ZrGe (space group P63/mmc); TM; mean density of states in a window of roughly ±0.2 eV centred on E_F: 0.158 states/eV per atom; mean Fermi speed: 5.434 10⁵ m/s
tetragonal Ba2Zn2OSe2F2 (space group No. 139); optB88-vdW; E_form: -2.32 eV per atom
ZrIrGe (space group P-62m); HSE06; mean density of states in a window of roughly ±0.2 eV centred on E_F: 0.350 states/eV per atom
trigonal Pb5SnS5Se (space group No. 156), (0001) in-plane biaxial strain of +3.6%; PBEsol (remark: without LO-TO splitting); maximum zone-center phonon frequency (no LO-TO splitting): 220 1/cm
tetragonal SnTiGe2Te2 (space group No. 99), [001] axis strained uniaxially by +2.4%; PBEsol; lattice parameter a: 3.807 angstrom; c: 9.134 angstrom; theoretical density: 7.112 g cm⁻³; average nearest-neighbor distance: 2.861 angstrom; shortest bond length from Sn to its first coordination sphere: 3.032 angstrom; distance from tin to the furthest atom in its first coordination sphere: 3.115 angstrom
Ga5AlAs6 (space group P3m1); LDA; calculated bandgap energy: 0.44 eV
InGa4As2Sb3 (space group Imm2), +2% biaxial strain in the (001) plane, other dimensions held; r2SCAN+SOC; calculated bandgap energy: 0.00 eV
cubic V3Mo (space group No. 225); r2SCAN; volume per atom: 13.8 Å^3/atom
SrTa2O6 (space group P4/mmm); PET-OMat-S (machine-learned potential); volume per atom: 14.0 Å^3/atom [measured: SrTa2O6 (Pnma): volume = 13.12 Å³/atom (diffraction)]
cubic Zr6CuAg (space group No. 200); HSE06; calculated bandgap energy: 0.00 eV
trigonal W2Ti2S7Se (space group No. 156), (0001) in-plane biaxial strain of +3%; HSEsol; calculated bandgap energy: 0.00 eV
trigonal CsPbBiBr6 (space group No. 149), in the CsPbBiCl6 lattice; r2SCAN; lowest optical phonon frequency at Γ (imaginary shown as negative): -26.52 1/cm; direction-averaged optical dielectric constant: 3.644; n_∞ (orientational average): 1.909; double refraction (n_e − n_o): -0.129
SrSn5 (space group P6/mmm); PBEsol; volume per atom: 27.6 Å^3/atom
Ca2SnF8 (space group C2/m), +0.75% shear strain between [010] and [001]; PBEsol; lowest optical phonon frequency at Γ (imaginary shown as negative): 102.0 1/cm; direction-averaged optical dielectric constant: 2.299; n_∞ (orientational average): 1.516
orthorhombic TaWV4 (space group No. 65); PBEsol; lowest optical phonon frequency at Γ (imaginary shown as negative): 131.1 1/cm
tetragonal AlGa2Ge (space group No. 123); LDA; mean density of states in a window of roughly ±0.2 eV centred on E_F: 0.386 states/eV per atom